kamiokite (Fe2Mo3O8), on the r2SCAN+U structure | PBE0 | theoretical least direct gap 2.77 eV; vs measured: optical gap = 1.0 eV (taken as a direct gap, at room temperature, from a Tauc plot of absorption, on a single crystal)
NaInO2 (space group R-3m) | RPBE | volume 13 Å³/atom
CaC2 (space group I4/mmm) | HSE06 | volume 16 Å³/atom; vs measured: CaC2 (P-1): volume = 16.32 Å³/atom (diffraction)
Tl3PS4 (space group Pnma) | B3LYP (remark: it relaxed far from the starting structure) | lattice constant a 9.488 Å | lattice constant b 11.638 Å | lattice constant c 9.452 Å; vs measured: a = 8.733, b = 10.849, c = 8.959 Å (diffraction, on the paper's own axes)
EuPO4 (space group P21/c) | r2SCAN0 | spin moment of Eu 5.93 μB
Sr3Cr2O8 (space group R-3m) | r2SCAN | spin moment of Cr 0.75 μB
TiCoSn (space group F-43m) | PBE+D3 | net magnetic moment 0.3 μB/atom; vs measured: saturation moment per atom = 0.119 μB (C1_b half-Heusler)
CaMg2 (space group P63/mmc) | PET-OMATPES (a learned potential that was trained on r2SCAN), at its own relaxed structure and not DFT's | volume 28 Å³/atom; vs measured: volume = 28.62 Å³/atom (diffraction)
fluorite-type CoSi2 | BLYP | formation energy -0.2 eV/atom; vs measured: formation enthalpy = -103 kJ/mol
1T-TiSe2 (space group P-3m1) | MS2 | elastic constant C33 15.4 GPa | elastic constant C44 6.9 GPa | elastic constant C66 41.5 GPa; vs measured: C33 = 39 GPa, C44 = 14.3 GPa, C66 = 39 GPa (trigonal, single crystal, inelastic neutron scattering)
CsLaP4O12 (space group P21), on the r2SCAN structure | r2SCANh | theoretical band gap 7.0 eV
Ca4LaO(BO3)3 (space group Cm) | PBE+D3 | bulk modulus 98 GPa
MgCu2-type GdAl2 | LAK | net magnetic moment 2.5 μB/atom; vs measured: saturation moment per atom = 2.277 μB (pendulum magnetometer)
spinel CdCr2Se4 (space group Fd-3m) | r2SCAN0 | isotropic shear modulus 31.1 GPa | isotropic Young's modulus 82.3 GPa | isotropic Poisson's ratio 0.322 | elastic constant C11 104 GPa | elastic constant C12 63.7 GPa | elastic constant C13 63.7 GPa
antifluorite Li2Se | PBE+D3 | lattice constant a 5.857 Å; vs measured: a = 6.002 Å (antifluorite)
Os2Si3 (space group Pbcn) | HSE06, corrected for spin-orbit coupling | formation energy -0.5 eV/atom; vs measured: formation enthalpy = -49.5 kcal/mol, or -0.429 eV/atom (298 K)
LiCa3OsO6 (space group R-3c) | revPBE+D3 | longitudinal speed of sound 5.97 km/s | transverse speed of sound 3.38 km/s | Debye temperature 488 K
trigonal Li2ZrF6 | PET-OMat, harmonic, on a structure that the potential relaxed and DFT didn't (remark: without LO-TO splitting) | highest zone-center phonon frequency 556 cm-1
Ti2AlC MAX phase (space group P63/mmc) | HSEsol | volume 13 Å³/atom
NbBr5 (space group P-1) | r2SCAN | cohesive energy 3.21 eV per atom
Na2MoO4 (space group Fd-3m) | optB86b-vdW | lattice constant a 9.109 Å; vs measured: a = 9.108 Å (spinel, 298 K)
ThOSe (space group P4/nmm) | r2SCAN0 | theoretical least direct gap 2.56 eV; vs measured: band gap = 1.65 eV (single crystal, single-crystal optical absorption)
CaMg2Bi2 (space group P-3m1) | PBEsol | formation energy -0.6 eV/atom
demicheleite-(I) (BiSI) | r2SCAN+D3 | formation energy -0.5 eV/atom; vs measured: formation enthalpy = -120 kJ/mol (at 298 K, by electromotive force measurements)
CsSmCdSe3 (space group Cmcm) | r2SCAN+D3 | formation energy -1.6 eV/atom
KF (space group Fm-3m) | revPBE+D3 | volume 20 Å³/atom; vs measured: volume = 19.11 Å³/atom (diffraction)
Li2WO3(TeO3) (space group P21/c) | HSE06 | theoretical least direct gap 4.90 eV
FeB-type YNi (space group Pnma) | PET-OMATPES (a learned potential that was trained on r2SCAN), at its own relaxed structure and not DFT's | formation energy -0.4 eV/atom
CsTbCdSe3 (space group Cmcm) | optB86b-vdW | formation energy -1.4 eV/atom
B19 TiPd (space group Pmma) | r2SCAN-L | net magnetic moment 0.0 μB/atom
Cr3Si-type Nb3Al | revPBE+D3 | spin moment of Nb 0.00 μB
Cs2AgSbCl6 double perovskite | r2SCAN+rVV10 | cohesive energy 3.13 eV per atom